Calculated properties

tetragonal lanthanum cobalt antimonide (LaCoSb₂) (P4/nmm) / LDA / modulus of rigidity (G) 44 GPa / Young's modulus (Y) 111 GPa
orthorhombic cesium indium antimonide (CsInSb₄) (Pnma), temperature: 300 / r2SCAN / lattice thermal conductivity along the most conductive direction at 300 K (BTE, r2SCAN) 2.63 W/(m K) / κL (avg., isotopically pure, 300 K, r2SCAN-BTE) 1.25 W/(m K) / r2SCAN BTE 4ph share of heat-carrying phonon scattering at T = 300 K 17.3 % / Λ50 at 300 K (phonon BTE, r2SCAN) 14.2 nm / phononic thermal conductivity κph parallel to the crystallographic a axis at 300 K from the BTE at the r2SCAN level 0.58 W/(m K) / r2SCAN lattice thermal conductivity κL in the b direction at 300 K from the phonon Boltzmann equation 2.63 W/(m K)
CuInSe2 (P-4m2) / r2SCAN / modulus of rigidity (G) 23 GPa / Young's modulus (Y) 62 GPa; vs experiment: CuInSe2 (I-42d): shear modulus 21.81 GPa (polycrystal, 295 K, from pulse-echo speeds of sound); CuInSe2 (chalcopyrite, I-42d): Young's modulus 68.8 GPa (ultrasound)
monoclinic Sc₄Te₄Se (C2/m), (101) surface plane / r²SCAN+rVV10 / E_vac − EF 3.94 eV
orthorhombic strontium lanthanum silicide (Sr₇LaSi₁₆) (Cmmm) / r²SCAN+rVV10 / average volume per atom 22.5 Å³ per atom
chalcopyrite Ga₀.₅Al₀.₅P / r2SCAN / modulus of rigidity (G) 54 GPa / Young's modulus (Y) 136 GPa
rhombohedral lithium hydride (Li₂H) (R3̄m), compare: mixture / BEEF-vdW / BEEF-vdW formation energy -0.234 eV atom⁻¹ / σ(ΔEf) over the BEEF-vdW ensemble 0.095 eV atom⁻¹ / spread in the energy relative to the mixture of competing phases 9 meV atom⁻¹ / ensemble probability of stability against decomposition into its competing phases 0.00 %
orthorhombic Cs₂CdGeTe₄ (Fddd) / r²SCAN+rVV10 / formation enthalpy -0.76 eV atom⁻¹
tetragonal rubidium barium bismuth oxide (RbBa₂Bi₂O₇) (I4/mmm), (101) surface plane / r2SCAN / specific surface energy 0.62 J m⁻²
triclinic ordered Cs₀.₅Li₀.₅GaSBr₂ (P1) / HSE06 / formation enthalpy -1.27 eV atom⁻¹
orthorhombic AlSi₃C₃N (Pmn2₁) / HSE06 / calculated bandgap energy 2.27 eV
triclinic magnesium titanium nitride (Mg₄TiN₄) (P1̄) / r²SCANh / net magnetic moment μ 0.00 μB/atom
ilmenite-type MgSnO₃ / DD-r²SCANH with spin-orbit coupling / calculated bandgap energy 5.94 eV; vs experiment: MgSnO3 (phase not stated): optical gap 3.38 eV (film, direct allowed, spray-deposited from 1:1 Mg:Sn solution, annealed at 500 C, Tauc plot)
monoclinic ZnB₂₆C₄ (C2/m), temperature: 300 / Boltzmann equation in PET-MAD, on a structure that the potential relaxed and DFT didn't / direction-averaged lattice thermal conductivity at 300 K from the phonon BTE with a machine-learning interatomic potential 31.47 W/(m K) / maximum directional lattice thermal conductivity κ_lat at T = 300 K (BTE with MLIP force constants) 41.06 W/(m K) / lowest directional lattice thermal conductivity at 300 K from the Boltzmann transport equation with a machine-learning interatomic potential 21.27 W/(m K) / κL,max/κL,min at 300 K (MLIP, BTE) 1.93 / mean phonon thermal conductivity κph at 300 K for isotopically pure material (Boltzmann transport, machine-learned force field) 35.41 W/(m K) / MLIP-BTE average phonon linewidth normalized by frequency at 300 K 0.47 %
rhombohedral ZnGa₃ON₃ (R3m) / HSE06 / HSE06 Fermi surface complexity factor for electrons 1 / HSE06 electron effective mass along the lightest direction 0.20 m_0 / effective mass m* of electrons along the axis of largest mass from the HSE06 hybrid functional 0.22 m_0 / smallest HSE06-calculated vertical energy difference between the electron band and the next band near the CB edge 2.28 eV / assured electron Fermi-surface complexity factor Nv*K* at the HSE06 level 1 / assured electron DOS mass mde calculated with the HSE06 hybrid functional 0.21 m_0
Ba3LaSn4O12 (Im-3m) / r²SCAN, for the best-conducting or the mean polarisation / Epl of the lowest plasmon mode (best-conducting or average polarization) 1.51 eV
orthorhombic tin iridium oxide (SnIrO₄) (Cmmm) / r2SCAN / volumetric mass density 9.04 g/cc / decomposition energy (negative if stable) 94 meV atom⁻¹ / atomization energy per atom 4.94 eV atom⁻¹
Cu8GeS6 (Pmn21) / r2SCAN / average volume per atom 16.3 Å³ per atom; vs experiment: volume 16.14 Å³/atom (diffraction)
LiSiS (R-3m) / r²SCAN+D4 with the gap of HSE06 / short-wavelength limit of anomalous group-velocity dispersion in a waveguide 1102 nm
orthorhombic barium copper oxide (Ba₂Cu₃O₅) (Cmmm) / HSE06 / κ-weighted median phonon MFP (HSE06, BTE, 300 K) 18.5 nm / four-phonon scattering fraction for heat-carrying phonons at 300 K (BTE, HSE06) 7.0 %
monoclinic calcium lead telluride (CaPb₄Te₅) (C2/m) / r²SCAN+rVV10 / modulus of rigidity (G) 26 GPa / Young's modulus (Y) 65 GPa
rhombohedral Al₃Ge₂As₃ (R3m) / r2SCAN / K0 74 GPa
tetragonal LiGaGeSe₄ (I4̄), (112) surface plane / r²SCAN+rVV10 / specific surface energy 0.66 J m⁻²
orthorhombic sodium lead nickel oxide (Na₂PbNiO₄) (Pbcm) / r²SCAN+U / modulus of rigidity (G) 52 GPa / Young's modulus (Y) 135 GPa
orthorhombic cesium telluride (Cs₂Te₂) (Pbam), (100) surface plane / r²SCAN+rVV10 / ionization potential 2.93 eV
NiAs-type BeSe / r²SCAN+rVV10 / modulus of rigidity (G) 24 GPa / Young's modulus (Y) 67 GPa
cubic TaNb₆Al intermetallic (Pm3̄) / r2SCAN / volumetric mass density 8.88 g/cc / atomization energy per atom 6.40 eV atom⁻¹ / density of states at the Fermi energy 0.862 per eV per atom
monoclinic ordered Hg₀.₄Zn₀.₆Se (P2₁) / r²SCAN+rVV10 / formation enthalpy -0.58 eV atom⁻¹
tetragonal niobium silicide (Nb₃Si) (I4̄) / r²SCAN, intrinsic part, bands filled at 300 K / r²SCAN intrinsic SHC for a spin current polarized along its flow direction 118 ħ/e S/cm / spin Hall conductivity σSH from the r2SCAN meta-GGA -235 ħ/e S/cm
NaLiSb2 (P21/c) / r²SCAN+rVV10 / volumetric mass density 4.24 g/cc / decomposition energy (negative if stable) 36 meV atom⁻¹ / atomization energy per atom 2.51 eV atom⁻¹
beta-Y₂Si₂O₇ (C2/m), temperature: 300 / Boltzmann equation in r²SCAN / Tr(κL)/3 (r2SCAN, T = 300 K) 8.3 W/(m K) / lowest directional κL at 300 K (r2SCAN, phonon BTE) 5.96 W/(m K) / max/min LTC anisotropy at 300 K (DFT-r2SCAN + BTE) 1.80 / r2SCAN Boltzmann-equation mean phonon linewidth relative to frequency at 300 K 1.73 % / fractional contribution of intermode tunnelling to κph at T = 300 K from the phonon Boltzmann equation in r2SCAN 3.51 %; vs experiment: thermal conductivity 6.5 W/(m K) (polycrystal, 295 K, TDTR on single grains)
hexagonal cesium holmium telluride (CsHo₂Te₃) (P6̄m2) / r2SCAN / average volume per atom 35.6 Å³ per atom